Crystal; Symmetry; Case; Method; Remark; Result; measured
Sc2BiTe; R-3m; -; HSE06 hybrid DFT; -; theoretical Eg 0.00 eV; -
LiTbSe2; R-3m; (10-10) slab, 3.5 Å film; GGA-PBEsol; -; "mean NN distance 2.578 Å; geometric slab thickness excluding atomic radii 3.475 Å; closest atom–atom distance 2.403 Å"; -
AgAu3Hg4Se4; P-1; -; SOGGA; doubtful: the gap is so narrow that the bands may be inverted; effective mass of electrons 0.15 m0; -
HfPd3; Pm-3m; Hf-site Zr, 1 in 8; MACE-MPA-0 (machine-learned potential); -; ΔE_sub 0.31 eV; -
W4Os8GaSn3; I4/mmm; -; PET-OMAD-S (machine-learned potential); -; V/N 15.4 Å³ per atom; -
SbVO4; I4_1md; -; AK13; -; largest on-site spin moment 1.963 μ_B; -
SrCa4O5; C2/m; (010) slab, 6.8 Å film; HSE06 hybrid DFT; -; theoretical direct band gap 3.273 eV; -
TiSi7C8; Cm; neutral C-on-Si antisite (site 5 of 7), 64-atom cell, from the pure elements; AM05; doubtful: it includes the strain energy of another functional's geometry; ΔEf 3.63 eV; -
Na2H4AlO4Cl; P4/nmm; O-site N, 1 in 16; r2SCAN meta-GGA; -; "total spin magnetic moment of the cell 1 μ_B; largest on-site spin moment 0.601 μ_B"; -
LaYNi4Sn2; P-6m2; (11-20) surface, 8.7 Å film; vdW-DF; -; density of electronic states g(E) within roughly 0.2 eV on either side of the Fermi level 0.753 states/eV per atom; -
monoclinic zirconium oxide; P2_1/c; Zr-site Rh, 1 in 8; GGA-PBEsol; -; "a 5.123 Å; lattice parameter b 5.133 Å; unit-cell parameter c 5.328 Å; average distance from the dopant site to its 7 nearest neighbors 2.146 Å; change in cell volume per atom -0.699 %"; -
Fe7Rh; Im-3m; neutral Rh vacancy, 32-atom cell; PBEsol+DMFT; -; "largest long-lived d-shell local moment in the paramagnetic state 2.291 μ_B; largest equal-time local magnetic moment of any d shell 2.614 μ_B"; -
orthorhombic CsPbBr3; Pnma; -; GGA-PBEsol; -; V/N 36.7 Å³ per atom; volume = 39.66 Å³/atom (293 K, diffraction)
Ti6NO; R-3; -; optPBE-vdW; -; density of electronic states g(E) within roughly 0.4 eV on either side of the Fermi level 0.778 states/eV per atom; -
Pt2Bi3Te; P-3; Bi-site Mo, 1 in 18; HISS; -; density of electronic states g(E) within roughly 0.4 eV on either side of the Fermi level 0.346 states/eV per atom; -
KZnP; P63/mmc; -; PET-MAD-S 1.6+D3(BJ) (machine-learned potential); -; V/N 23.4 Å³ per atom; volume = 24.48 Å³/atom (diffraction)
NbMoSn2S8; Pmm2; -; r²SCAN+rVV10; -; "a 3.427 Å; lattice parameter b 12.07 Å; unit-cell parameter c 6.169 Å"; -
W2Ru2CuNi3; Fmmm; -; r2SCAN meta-GGA; -; E_form 0.08 eV/atom; -
Ga4VO8; C2/m; Ga-site Si (4-fold site), 1 in 8; r2SCAN meta-GGA; -; "total spin magnetic moment of the cell 3 μ_B; largest on-site spin moment 1.241 μ_B"; -
Sc2Pd2Ga; Immm; (100) surface, 6.4 Å film; HSE06 hybrid DFT; -; work function Φ 3.85 eV; -
Mg6Si2SO; C2/m; -; HSE06 hybrid DFT; doubtful: it includes the strain energy of another functional's geometry; energy of mixing ΔE_mix (reference states: Mg3SiO and Mg3SiS, both in space group Imma) 44.62 meV/atom; -
Cd3ZnTe4; Cm; -; r2SCAN meta-GGA; -; effective mass of electrons 0.11 m0; -
delafossite copper indium oxide; -; In-site Be, 1 in 7; GGA-PBEsol; -; ΔE_sub -0.15 eV; -
rock salt yttrium mononitride; -; Y-site Ru, 12.5% Ru; r2SCAN meta-GGA; -; "a 4.803 Å; average distance from the dopant site to its 6 nearest neighbors 2.371 Å; change in cell volume per atom -5.553 %"; -
NiSn; P6_3/mmc; -; r2SCAN meta-GGA; -; "density of electronic states g(E) within roughly 0.2 eV on either side of the Fermi level 0.494 states/eV per atom; average vF 7.312 10⁵ m/s"; -
TiSnS4; P21/c; (010) surface, 9.2 Å film; N12; -; ionization potential (IP) 5.18 eV; -
TaCo2Ni; I-4m2; (100) slab, 9.0 Å film; OFR2; -; "density of electronic states g(E) within roughly 0.2 eV on either side of the Fermi level 1.027 states/eV per atom; spin polarisation near the Fermi level -25.90 %; largest on-site spin moment 1.628 μ_B"; -
La3AgAl3Ge2; P-62m; -; SevenNet-0 (machine-learned potential); -; lowest zone-center optical phonon frequency (negative if imaginary) 43.56 cm-1; -
MnFe4Co; P3m1; (11-20) slab, 3.6 Å film; PBEsol+DMFT; -; largest equal-time local magnetic moment of any d shell 2.502 μ_B; -
Sc5SnBi4; I4/m; -; GGA-PBEsol; -; E_form -0.68 eV/atom; -
Sc4Bi4TeSe3; I4mm; -; r²SCAN+SOC; doubtful: it includes the strain energy of another functional's geometry; energy of mixing ΔE_mix (reference states: ScBiTe and ScBiSe, both in space group P4/nmm) 14.04 meV/atom; -
SnGe9Si6; R3m; neutral Sn on the Si site (site 5 of 6), 48-atom cell, from the pure elements; DFT-LDA; doubtful: it includes the strain energy of another functional's geometry; ΔEf 0.07 eV; -